Task: estimate the WC result for cubic zinc sulfide (uniaxial [110] strain of -0.5%).
Answer: average volume per atom 19.6 Å³ per atom
In the lab, unstrained ZnS (F-43m) shows a volume of 19.78 Å³/atom (diffraction).

Q: What does SevenNet-0 (machine-learned potential) give for CaNaO2 [P4/mmm]?
A: The average volume per atom is 14.0 Å³ per atom.

Task: estimate the DFT (PBE) result for SnCoAg2 [Pm, monoclinic].
Answer: average volume per atom 17.6 Å³ per atom

Q: What does DFT (PBE) give for Ca2ZrSnO6 [P4/mmm]?
A: The average volume per atom is 13.7 Å³ per atom.